Simulation summary

Task: estimate the DFT-r2SCAN result for WZn7 (space group Fm-3m).
Answer: theoretical band gap 0.00 eV

Q: What does vdW-DF give for C7H5IO2 (space group P21) (at 3 GPa) (remark: doubtful)?
A: The direction-averaged hole mass m_h (harmonic mean) is 1.308 mₑ.

Q: What does DFT-r2SCAN give for Sr3MoS6 (space group P21/c) (remark: doubtful)?
A: The effective mass of electrons is 0.45 mₑ.

Task: estimate the r2SCAN+D3(BJ) result for Hf5SSe5Te4 (space group P3m1).
Answer: density of states within about 0.4 eV of the Fermi energy 0.200 states/eV per atom

Q: What does DFT-r2SCAN give for K4OBr2 (space group I4/mmm) (+1% uniaxial strain along [110]) (remark: doubtful)?
A: The direction-averaged hole mass m_h (harmonic mean) is 1.613 mₑ.

Q: What does DFT-r2SCAN give for NaBaHgBi (space group F-43m) (+1% isotropic strain within the (111) plane)?
A: The effective mass of electrons is 0.19 mₑ.

Q: What does DFT (LDA) give for inverse Heusler Fe2CoSi (space group F-43m)?
A: The density of states within about 0.2 eV of the Fermi energy is 0.526 states/eV per atom, the average electron speed at the Fermi level is 3.377 10⁵ m/s, the spin polarization P close to the Fermi level is 14.77 %, the maximum site-projected spin moment is 2.480 Bohr magnetons, the magnetocrystalline anisotropy K per atom (K > 0 for an easy axis) is 0.000 meV/atom and the magneto-crystalline anisotropy energy (MAE) per volume (positive values favour an easy axis) is 0.000 MJ/m³.

Q: What does DFT-PBEsol give for LiBrF6 (space group R-3m)?
A: The ρ_calc is 2.459 g/cc, the mean NN distance is 1.919 Å, the a is 9.251 Å, the c lattice constant is 5.489 Å and the avg. NN distance at the Li site (12 neighbors) is 2.821 Å.

Task: estimate the DFT-PBEsol result for Pb2BiTaO6 (space group C2/m) (-1% biaxial strain in the (100) plane).
Answer: effective mass of electrons 0.44 mₑ

Task: estimate the mBEEF result for PbTiTeO6 (space group P-6c2).
Answer: effective mass of electrons 0.75 mₑ

Task: estimate the PET-OMat-S (machine-learned potential) result for LiZr3C2 (space group P63/mmc).
Answer: B_0 64 GPa

Task: estimate the DFT-r2SCAN result for Hf2WSi2Ge (space group Cmmm).
Answer: density of states within about 0.2 eV of the Fermi energy 0.526 states/eV per atom

Task: estimate the r2SCAN+D3(BJ) result for 2H-niobium diselenide (space group P63/mmc) (uniaxial [11-20] strain of -1%).
Answer: density of states within about 0.2 eV of the Fermi energy 0.914 states/eV per atom, energy difference ΔE with respect to the unstrained lattice 0.928 meV/atom and axial stress under uniaxial loading (tensile positive) -1.353 GPa

Task: estimate the DFT-PBEsol result for Pb4Sn3S2Te5 (space group Cm).
Answer: enthalpy of formation -0.37 eV atom⁻¹

Q: What does HISS give for Ti2TaNbCu2Al10 (space group I4/mmm)?
A: The mean atomic volume is 15.5 Å³/atom.

Task: estimate the DFT-HSE06 result for Sc6WO12 (space group R-3) (+2.4% (0001) biaxial strain, out-of-plane dimension fixed).
Answer: theoretical band gap 4.63 eV

Task: estimate the DFT-r2SCAN result for RbNa2VO4 (space group I-42m) (remark: doubtful).
Answer: direction-averaged hole mass m_h (harmonic mean) 3.642 mₑ

Q: What does r2SCAN0 give for AuSb3O6 (space group P2/m) (in the AuBi3O6 lattice)?
A: The theoretical band gap is 2.17 eV.

Q: What does OFR2 give for Ni3In (space group P63/mmc) (collinear AFM, moments changing sign from one (0001) plane to the next)?
A: The mean atomic volume is 12.5 Å³/atom.

Q: What does HSE06+D3 give for InSiS3 (space group P-31m)?
A: The theoretical minimum vertical band gap is 3.005 eV.

Measurements on VPd3 (I4/mmm) find a bulk modulus of 180.3 GPa (ultrasonic sound velocities at 10 MHz).
Task: estimate the DFT (LDA) result for VPd3 (space group P63/mmc).
Answer: B_0 234 GPa

Task: estimate the DFT-HSE06 result for chalcopyrite copper aluminium diselenide (ε = +1% along [001], all other strain components zero).
Answer: effective mass of electrons 0.16 mₑ

Task: estimate the DFT-PBEsol result for Sr2PtH4 (space group I4/mmm).
Answer: enthalpy of formation -0.63 eV atom⁻¹

Q: What does PBEsol+D3 give for ordered SnS1.5Se0.5 (space group P-1)?
A: The theoretical band gap is 0.94 eV.